Simulation summary

When RhCo4Al5 (space group P4/mmm) is calculated with GGA-PBEsol, the E_f is -0.70 eV/atom.
We ran OFR2 on Ag2SbTe2Se (space group Cmc21, No. 36) (remark: doubtful: it includes the strain energy of another functional's geometry) and found that its E_f is -0.03 eV/atom.
We ran optB88-vdW on TaW2SnS8 (space group P3m1) and found that its density of states N(E) averaged over approximately EF ± 0.4 eV is 0.222 states/eV per atom.
When a neutral Cu vacancy (V_Cu) (site 2 of 3) in Sn3AlCu4La2 (space group P-4m2, No. 115) (30-atom supercell, elemental reference states) is calculated with MACE-MPA-0 (machine-learned potential), the formation enthalpy is 0.57 eV.
We ran PET-OMat-S (machine-learned potential) on the (001) facet of AuAsTe (space group C2/m, No. 12) (19.7 Å slab) and found that its surface energy per unit area is 0.04 J/m².
When a N-on-C substitution (N_C) (next to 3 Nb and 3 Ta) in TaNb2VC4 (space group R-3m, No. 166) (sublattice concentration 1/16) is calculated with r²SCAN, the density of states N(E) averaged over approximately EF ± 0.4 eV is 0.386 states/eV per atom.
When NiZnMg2O4 (space group Pm, No. 6) is calculated with r²SCAN, the magnetic moment is 0.25 μB per atom.
We ran r²SCAN on GeO2 (space group C2/m, No. 12) and found that its lattice parameter along the a axis is 13.67 angstrom, its unit cell dimension b is 2.876 angstrom, its unit-cell parameter c is 4.495 angstrom, its theoretical density is 5.905 g/cm³, its mean nearest-neighbour (NN) spacing is 1.889 angstrom and its lattice parameter β (conventional cell) is 92.64 °. Experimentally, GeO2 (phase not stated) has a density of 4.25 g/cm³.
When CuGaBr4 (space group C2) is calculated with revM06, the strong-absorption edge at α = 10 × 10⁴ cm⁻¹ is 5.837 eV, the R(589 nm) is 9.003 %, the index of refraction at 589 nm is 1.857, the k (589 nm) is 0.000, the index of refraction at 193 nm is 1.979 and the k (193 nm) is 0.420.
We ran r²SCAN on a nanosheet of LiO2Cl (space group P42/ncm, No. 138) (2 layers thick) and found that its reciprocal of the direction-averaged inverse hole effective mass is 3.267 m_e.
When ZnCu2Zr (space group Fm-3m, No. 225) is calculated with GGA-PBEsol, the atomic volume is 14.4 Å³/atom. When it is measured, the volume is 14.75 Å³/atom (diffraction).
We ran r2SCAN-L on a neutral B interstitial in Ca2MgGa3Al4 (space group P-4m2) (30-atom cell) and found that its density of states N(E) averaged over approximately EF ± 0.4 eV is 0.287 states/eV per atom.
When the (0001) facet of Sn2Ni3Au2 (space group R-3m, No. 166) (13.5 Å slab) is calculated with GGA-PBEsol, the density of states N(E) averaged over approximately EF ± 0.2 eV is 0.483 states/eV per atom.
When Ag9Cu (space group P2/m) is calculated with MS-B86bl, the density of states N(E) averaged over approximately EF ± 0.4 eV is 0.254 states/eV per atom.
When Nb2YGe2 (space group Fmmm, No. 69) is calculated with GGA-PBEsol (remark: doubtful: it relaxed to a cell whose proportions differ from the given one's by over 8%), the density of states N(E) averaged over approximately EF ± 0.4 eV is 0.335 states/eV per atom.
When Au3Pd2La3 (space group Cmcm, No. 63) is calculated with r2SCAN+SOC, the density of states N(E) averaged over approximately EF ± 0.4 eV is 0.522 states/eV per atom.